Computed values

| Crystal | Space group | System | Functional | Remark | Calculated energy band gap [eV] | experiment |
|---|---|---|---|---|---|---|
| SiBiTe3 | R-3 | atomically thin sheet, thickness 1 layer | r2SCAN+D3(BJ) | - | 1.74 | bulk SiBiTe3 (R-3): band gap = 0.25 eV (infrared absorption edge) |
| NbS2H | R3m | atomically thin sheet, 4 layers thick | rev-vdW-DF2 | - | 1.65 | - |
| BaMg2AuAg(1 0 0) surface | I4mm | 8.9 Å slab | DFT-PBEsol | - | 0.00 | - |
| HfPd4In3(1 0 0) surface | I4/mmm | 9.3 Å slab | DFT-HSE06 | - | 0.00 | - |
| Y3FeAl3Sn2 | P-62m | (10-10) surface, 12.4 Å film | DFT-HSE06 | - | 0.00 | - |
| Cs2InBiI6 | R3 | - | r2SCAN0 | doubtful | 1.91 | - |
| CaYZn4 | Immm | - | r2SCAN+SOC | - | 0.00 | - |
| Cr(3 1 1) surface | Im-3m | 5.5 Å slab | HSE12s | - | 0.00 | bulk Cr (Im-3m): band gap = 0 eV (a metal, no gap) |
| TiGe | - | (001) thin film, ca. 9 Å thick, outermost titanium exchanged for zirconium | DFT-PBEsol | - | 0.00 | - |
| Ga6NSbP2As2 | Pm | - | DFT-HSE06 | - | 0.00 | - |
| Co2Ge3(0 1 0) surface | C2/c | 7.4 Å slab | DFT-HSE06 | - | 0.00 | - |
| Y6P5As(0 1 0) surface | C2/m | 17.9 Å slab | DFT-HSE06 | - | 0.00 | - |
| CaGa2Sn(1 0 0) surface | Pnma | 10.7 Å slab | r2SCAN+D3(BJ) | - | 0.00 | - |
| AgZn2GaO4(1 0 0) surface | I-42m | 4.8 Å slab | DFT-r2SCAN | - | 1.33 | - |
| Eu2CN2Cl2 | C2/m | - | DFT-HSE06 | - | 2.97 | - |
| PdTl2 | I4/mcm | (101) surface, 6.5 Å film | HSEsol+SOC | - | 0.00 | bulk PdTl2 (C16, I4/mcm): band gap = 0 eV (a metal, no gap) |
| ordered Mg0.5Hg0.5I(11-20) surface | R-3m | 10.2 Å slab | DFT-HSE06 | - | 3.38 | - |
| CaTi2WO8(1 0 0) surface | C2/m | 7.0 Å slab | HISS | - | 5.06 | - |
| V4Mo | R-3m | (0001) surface, 4.3 Å film | r2SCAN+SOC | - | 0.00 | - |
| PbGeTeO6 | P312 | - | HISS+SOC | - | 4.19 | - |
| Cu2SiTe3(1 0 0) surface | Imm2 | 4.2 Å slab | DFT-PBEsol | - | 0.64 | - |
| La4Ag3Cu | P4/mmm | - | DFT-r2SCAN | - | 0.00 | - |
| V2PdAgS4 | P-3m1 | - | r2SCAN+rVV10 | - | 0.00 | - |
| TiRhSi | - | (100) thin film, ca. 12 Å thick, outermost titanium exchanged for niobium | DFT-r2SCAN | - | 0.00 | - |
| SrCo2Ga5 | Immm | - | DFT-PBEsol | - | 0.00 | - |
| In2Al4P3As3 | Cm | - | DFT-r2SCAN | - | 1.56 | - |
| HfTi2O | - | (100) thin film, roughly 9 angstroms thick, using the ordered phase's crystallographic axes, outermost titanium atoms replaced by germanium | DFT-HSE06 | - | 0.00 | - |
| Mg4ScZn5(1 1 0) surface | P4/mmm | 4.6 Å slab | AM05 | - | 0.00 | - |
| ordered Sn0.5Ge0.5S2 | I-4 | - | HSEsol | - | 3.03 | - |
| InAu2Sb | Pmmn | - | DFT-r2SCAN | - | 0.00 | - |
| BaIn2Te4(1 0 1) surface | P4/nbm | 13.6 Å slab | DFT (LDA) | - | 1.02 | - |
| Fe2Ir | C2/m | (100) surface, 8.3 Å film | HISS | - | 0.00 | - |